Computed values

Crystal; Symmetry; Case; measured; Theory; Remark; Result
TiWIrCu; P4mm; -; -; r²SCAN; -; cell volume per atom 14 Å3/atom
Hf2Pd; I4/mmm, tetragonal; -; -; r²SCAN; -; "ab-plane ρ × λ 12.06 10⁻¹⁶ Ω m²; (ρλ)_c 12.21 10⁻¹⁶ Ω m²"
ordered Si0.5Ge0.5; Pmma, orthorhombic; (001) in-plane biaxial strain of -1.5%; Si0.5Ge0.5 (alloy, amorphous): optical gap 1.43 eV (film, hydrogenated a-Si,Ge:H, about 50 at.% Ge, magnetron sputtered, Tauc plot); HSE06; -; computed band-gap energy 0.8 eV
TiTaSi2; P4/mmm, tetragonal; -; -; MACE-MPA-0 (machine-learned potential); without LO-TO splitting; highest Γ-point phonon frequency 308 1/cm
Rb; Im-3m, cubic; (001) in-plane biaxial strain of +0.8%; unstrained Rb (Im-3m): volume 87.10 Å³/atom (5 K, diffraction); PBEsol; doubtful: the k-mesh, or the interpolation on it, may be too coarse; cell volume per atom 86 Å3/atom
alpha-Zr; -; -; C13 65.3 GPa (single crystal, ultrasonic), C33 166 GPa (single crystal), C44 32 GPa (single crystal, ultrasonic), Poisson's ratio 0.35 (298 K, grade 702, commercial purity), longitudinal speed of sound 4.695 km/s (polycrystal, 298 K, ultrasonic), transverse speed of sound 2.3 km/s; PBE; -; "C13 66.15 GPa; C33 164.1 GPa; C44 25.33 GPa; Poisson's ratio νH in the Hill approximation 0.339; longitudinal wave speed cL in a polycrystal 4.635 km/s; transverse sound velocity vt of the polycrystalline aggregate 2.290 km/s"
AuAg2Sn; P-6m2, hexagonal; -; -; PBEsol; without LO-TO splitting; highest Γ-point phonon frequency 158 1/cm
VTaCN; P-6m2; -; -; PBEsol; -; "density of electronic states g(E) within roughly 0.2 eV on either side of the Fermi level 0.518 states/eV per atom; Fermi velocity averaged over the Fermi surface 4.610 10⁵ m/s; arithmetic mean of the Voigt and Reuss shear moduli 104.3 GPa; Young's modulus (Voigt–Reuss–Hill average) 278.0 GPa; C11 395.8 GPa; C12 294.1 GPa"
fluorite-type SrF2; -; -; density 4.24 g/cm³ (fluorite); PBEsol; doubtful; ρ_calc 4.349 g/cc
ScAuGe; P6_3mc, hexagonal; (0001) in-plane biaxial strain of +1%; -; PBEsol; -; "free-carrier plasma energy averaged over all directions 1.598 eV; basal-plane Drude plasma energy ħω_p 1.757 eV; c-axis unscreened plasma energy 1.220 eV; direction-averaged resistivity scaling figure of merit (ρ0λ) 73.14 10⁻¹⁶ Ω m²; ab-plane ρ × λ 70.11 10⁻¹⁶ Ω m²; (ρλ)_c 80.06 10⁻¹⁶ Ω m²"
TiTa2C3; P-3m1, trigonal; -; -; PBEsol; -; density of electronic states g(E) within roughly 0.2 eV on either side of the Fermi level 0.303 states/eV per atom
α-Ta; -; (001) in-plane biaxial strain of +0.5%; unstrained Ta (Im-3m): volume 18.06 Å³/atom (diffraction); PBEsol; -; cell volume per atom 18 Å3/atom
NiRu2Al; F-43m; -; -; PBEsol; doubtful: the cell is unstable against strain in DFT; "C11 141.1 GPa; C12 292.2 GPa; C44 101.3 GPa"
rock salt TiN; -; at p = 10 GPa; -; WC; -; "density of electronic states g(E) within roughly 0.2 eV on either side of the Fermi level 0.389 states/eV per atom; Fermi velocity averaged over the Fermi surface 7.513 10⁵ m/s"
TiIr3; I4/mmm, tetragonal; -; -; PET-OMAD-S (machine-learned potential); without LO-TO splitting; highest Γ-point phonon frequency 242 1/cm
MgGeO2; R-3m, rhombohedral; -; -; PBEsol; -; "ρ_calc 4.755 g/cc; mean nearest-neighbor separation 2.191 angstrom; cell parameter a 3.121 angstrom; lattice constant c 16.01 angstrom; mean distance between the germanium site and the 6 closest atoms 2.361 angstrom"
GaAlN2; P3m1; -; -; PBEsol; -; cell volume per atom 11 Å3/atom
ZrCu; P4/nmm, tetragonal; -; -; LDA; -; enthalpy of formation -0.2 eV atom⁻¹
zinc blende ZnSe; F-43m, cubic; under uniaxial strain of +2% in the [001] direction; unstrained ZnSe (zincblende, F-43m): electron mass 0.14 m_e; PBE; -; average electron effective mass 0.08 m0
ordered In0.5Ga0.5Sb0.5P1.5; P3m1, trigonal; -; -; r²SCAN; -; "ρ_calc 4.470 g/cc; mean nearest-neighbor separation 2.498 angstrom; cell parameter a 4.369 angstrom; lattice constant c 8.970 angstrom; mean distance between the antimony site and the 4 closest atoms 2.533 angstrom"
face-centered cubic La; -; -; "C11 34.5 GPa (fcc, single crystal, 298 K, metastable fcc phase), C12 20.4 GPa (fcc, single crystal, 298 K, metastable fcc phase), C44 18 GPa (fcc); La (dhcp, P63/mmc): shear modulus 14.9 GPa; La (hcp, P63/mmc): Young's modulus 38.4 GPa"; PET-OMAD-S (machine-learned potential); -; "arithmetic mean of the Voigt and Reuss shear moduli 1.61 GPa; Young's modulus (Voigt–Reuss–Hill average) 4.74 GPa; C11 30.50 GPa; C12 26.46 GPa; C44 1.39 GPa; frequency of the highest optical mode at Γ in the computed cell 57.79 1/cm"
Al2NP; R3m, rhombohedral; -; -; PBE+D3(BJ); -; "cell parameter a 3.444 angstrom; lattice constant c 17.37 angstrom; ρ_calc 2.763 g/cc; mean nearest-neighbor separation 2.025 angstrom; shortest bond length from P to its first coordination sphere 2.245 angstrom; distance from P to its farthest first-shell neighbor 2.333 angstrom"
ordered Mg0.5Cd0.5Te; P-4m2, tetragonal; -; -; PBEsol; -; "ρ_calc 4.815 g/cc; mean nearest-neighbor separation 2.793 angstrom; average distance d_avg from Cd to the 4 nearest atoms 2.814 angstrom; average distance d_avg from Mg to the 4 nearest atoms 2.786 angstrom"
AlB2-type TiB2; -; (0001) in-plane biaxial strain of +2%; unstrained TiB2 (P6/mmm): resistivity 6.7 μΩ cm (single crystal, 298 K, 16.5 and 90 deg to growth axis); r²SCAN; -; resistivity ρ at 300 K 8 μΩ·cm
rock-salt SrS; Fm-3m; -; bulk modulus 58 GPa (powder); PBEsol; -; bulk elastic modulus 53 GPa
BaCu2S2; I4/mmm; -1.5% biaxial strain in the (001) plane; -; PBEsol; doubtful; average of the two in-plane principal stresses (tension taken as positive) -2.475 GPa
AlB2-type MoB2; -; at p = 12 GPa; MoB2 (P6/mmm) at ambient pressure: volume 8.27 Å³/atom (diffraction); PET-MAD-S 1.6 (machine-learned potential); -; cell volume per atom 8 Å3/atom
cristobalite-type BAsO4; I-4, tetragonal; -; -; r²SCAN+D3(BJ); -; computed band-gap energy 5.5 eV
bcc Mo; -; strained +1.5% in shear between [110] and [001]; -; spline MEAM (force field); -; "E(ε) − E(0) 1.071 meV per atom; τ_shear 1.444 GPa"
B2 RhAl; -; -; -; PBE; doubtful; density of electronic states g(E) within roughly 0.4 eV on either side of the Fermi level 0.303 states/eV per atom
CaF2; Fm-3m, cubic; -; volume 13.58 Å³/atom (diffraction); LDA; -; cell volume per atom 13 Å3/atom
KLaTe2; R-3m; -; volume 38.36 Å³/atom (diffraction); PET-OMAD-S (machine-learned potential); -; cell volume per atom 38 Å3/atom